PaTiSe₄ (protactinium titanium selenide) (P2/m) / r²SCAN+rVV10 / mass density: 6.20 g/cm³ / formation energy with respect to competing phases: 68 meV per atom / E_coh per atom: 5.17 eV per atom
pyrite-type silicon diarsenide / r²SCAN+rVV10 / ΔE_f: 0.00 eV per atom; vs experiment: SiAs2 (Pbam): formation enthalpy -0.03835 eV/atom (298 K, direct synthesis drop calorimetry)
Bi₂Sn₅I₁₀ (bismuth tin iodide) (P-3m1) / r²SCAN+rVV10 / mean atomic volume: 40.3 Å^3/atom
FrFeF₃ (francium iron fluoride) (C2/c) / HSE06 / maximum on-site magnetic moment: 3.44 μB / μ_0M: 0.46 T / lowest energy among non-FM spin configurations, referenced to FM: 0.0 meV per magnetic atom
Mg-Pd compound Mg₃Pd (Fm-3m) / PBE / magnetic moment per atom: 0.00 Bohr magnetons per atom
Sr3Ca2Si5 (Cmcm) / r²SCAN / mass density: 3.08 g/cm³ / formation energy with respect to competing phases: 11 meV per atom / E_coh per atom: 3.85 eV per atom / DOS at E_F: 0.31 per eV per atom
CeZr₂O₆ (cerium zirconium oxide) (P4₂/nmc) / HSE06 / calculated direct band gap: 4.01 eV
KCdSb (potassium cadmium antimonide) (Pnma) / PBE / ΔE_f: -0.41 eV per atom
V₅O₄F₂ (P-3m1) / r²SCAN+rVV10 / mean atomic volume: 10.2 Å^3/atom
Sc-Mn-Co compound ScMnCo (Imma) / r²SCAN / maximum on-site magnetic moment: 3.16 μB / μ_0M: 0.94 T / unsigned degree of spin polarisation at E_F: 26 % / lowest energy among non-FM spin configurations, referenced to FM: 41 meV per magnetic atom
claudetite (As2O3) (P21/c) / HSE06+D3 / calculated direct band gap: 5.27 eV / mass density: 4.31 g/cm³ / formation energy with respect to competing phases: -112 meV per atom; vs experiment: band gap 4.0 eV (monoclinic), density 4020 kg/m³ (monoclinic (claudetite II))
V-Re compound V₃Re₅ (Cmmm) / PBE / modulus of rigidity: 145 GPa / tensile modulus: 376 GPa